1. NiCu2Al2 (Cm), (0 1 0) face, 7.1-Å-thick slab: optB86b-vdW work function 4.58 eV
2. MgLaRhGe2 (I-4m2), (1 0 0) face, 10.4-Å-thick slab: DFT-r2SCAN work function 3.63 eV
3. ordered Hf0.5Ti0.5B2 (I-4m2), (1 0 0) face, 8.0-Å-thick slab: SCAN+rVV10 work function 4.72 eV
4. MgSc2Zn (P4mm), (110) surface, 6.6 Å film: DFT-PBEsol work function 3.31 eV
5. ThCd2 (P6/mmm), (11-20) surface, 5.0 Å film: DFT-HSE06 work function 3.87 eV
6. Na (Im-3m), (1 1 1) face, 14.5-Å-thick slab: WC work function 2.62 eV; vs experiment: Na (Im-3m): work function 2.75 eV
7. RuInI6 (C2), 2D sheet, 1L: DFT (LDA) work function 5.40 eV
8. Nb2NiGe2 (C2/m), (1 0 0) face, 4.3-Å-thick slab: DFT-HSE06 work function 4.26 eV
9. La2PdCu (Amm2), (0 1 0) face, 3.9-Å-thick slab: DFT-r2SCAN work function 2.53 eV
10. TaFe2Pt (I-4m2), (1 0 0) face, 3.7-Å-thick slab: DFT-PBEsol work function 4.43 eV
11. ordered Ta0.25Nb0.75Ru (P4/mmm), (1 1 0) face, 6.4-Å-thick slab: DFT-HSE06 work function 4.62 eV
12. Ni4Zn, thin film exposing the (110) face, approximately 12 Å thick, {210} in cubic notation, with copper replacing the outermost nickel: HISS (remark: doubtful) work function 4.00 eV
13. Sc2SbTe (R3m), (11-20) surface, 4.0 Å film: rev-vdW-DF2 work function 4.26 eV
14. Pt8Al (I4/mmm), (1 0 0) face, 12.4-Å-thick slab: DFT-HSE06 work function 5.14 eV
15. HfAuCuIn (F-43m), (1 1 0) face, 4.6-Å-thick slab: optB88-vdW work function 4.51 eV
16. Au3Ge2 (P-1), (0 1 0) face, 15.8-Å-thick slab: DFT-PBEsol work function 4.54 eV
17. Y3Ag2Al (P-3m1), (10-10) face, 4.4-Å-thick slab: r²SCAN+SOC work function 3.01 eV
18. Au3Cu (R-3m), (11-20) face, 4.3-Å-thick slab: DFT-PBEsol work function 5.14 eV
19. CrTiSiN (R3m), (11-20) surface, 8.7 Å film: DFT-HSE06 work function 3.35 eV
20. LaBi2Sb2 (Cmcm), (0 1 0) face, 13.7-Å-thick slab: DFT-r2SCAN work function 4.09 eV
21. MgLaPdAg (R3m), (11-20) face, 4.6-Å-thick slab: r²SCAN+rVV10 work function 3.07 eV
22. Ni4Au3 (I4/mmm), (0 0 1) face, 12.1-Å-thick slab: DFT-PBEsol work function 5.15 eV
23. Mg4Pd2Ag3 (P-3m1), (10-10) surface, 11.7 Å film: AM05 work function 3.59 eV
24. Sc5ZrAu4 (P4/mmm), (1 1 0) face, 4.7-Å-thick slab: DFT-PBEsol work function 3.60 eV
25. NbNi2Si2 (I4/mmm), (1 0 0) face, 7.2-Å-thick slab: HISS work function 4.98 eV
26. Y4Ir2Pd (R-3m), (10-11) face, 12.3-Å-thick slab: optB88-vdW work function 3.14 eV
27. Ta4WC5 (C2/m), (1 0 0) face, 18.0-Å-thick slab: vdW-DF-cx work function 4.10 eV
28. Sc5SbSe5, (100) film, about 12 Å thick (on the ordered crystal's own axes), with Al for the outermost Sc: vdW-DF2 work function 5.58 eV
29. MgAu8Al2 (C2/m), (110) surface, 7.7 Å film: DFT-HSE06 work function 4.83 eV
30. Ga2Al3O8 (C2/m), (1 0 0) face, 13.5-Å-thick slab: DFT-HSE06 work function 7.65 eV
31. MoPt4 (I4/m), (1 0 0) face, 6.2-Å-thick slab: DFT-r2SCAN work function 5.27 eV
32. Y5PdIn4 (P4/mmm), (1 0 1) face, 10.3-Å-thick slab: HSEsol work function 3.56 eV